Ti2SSeTe2 in P3m1 (-2.4% biaxial strain in the (0001) plane) was studied in r²SCAN+rVV10, where its volume equals 23.4 Å³/atom.
CaPdRuSi2 in I-4m2 was studied in r²SCAN-L, where its volume equals 17.0 Å³/atom.
Within r2SCAN, Zr4CdGa in I422 is found to have a calculated band gap of 0.00 eV.
Within r2SCAN, antiperovskite Ca3SnO in Pm-3m is found to have a formation energy of -1.81 eV/atom.
FeSi-type RuSi in P213 (+1.5% uniaxial strain along [001]) was studied in CHGNet 0.3.0 (machine-learned potential), where its lowest optical phonon at the zone centre (negative if imaginary) equals 83.20 cm⁻¹.
RbAuO2 in Cmcm was studied in PBEsol, where its volume equals 21.5 Å³/atom. Experiment gives it a volume of 20.89 Å³/atom (diffraction).
MgMoN2 in P63/mmc (+2% uniaxial strain along [0001], other dimensions held) was studied in AM05, where its energy relative to the unstrained cell equals 5.895 meV/atom and its uniaxial stress, positive in tension equals 10.27 GPa.
Within BEEF-vdW, SnSi6C in Cm is found to have a calculated band gap of 0.00 eV.
Within PET-OMat-S (machine-learned potential), GaAl3N4 in C2/m (-3% biaxial strain in the (001) plane) is found to have an energy relative to the unstrained cell of 27.22 meV/atom and a mean in-plane stress, positive in tension of -17.47 GPa.
Within MS-B86bl, TiSi2C3 in Pmm2 (remark: doubtful) is found to have a mean electron effective mass of 0.53 m_e.
Within r2SCAN, ordered InP0.625Sb0.375 in Pm is found to have a mean distance from the In site to its 4 nearest neighbours of 2.667 Å.
Zr2PdSi2 in P4/mbm was studied in PBEsol, where its lowest optical phonon at the zone centre (negative if imaginary) equals 109.8 cm⁻¹, its resistivity from phonons at 300 K (in the basal plane) equals 56.49 μΩ cm, its resistivity from phonons at 300 K (along c) equals 76.19 μΩ cm, its electron-phonon coupling constant λ equals 0.398 and its electrons' mean free path at 300 K equals 5.141 nm.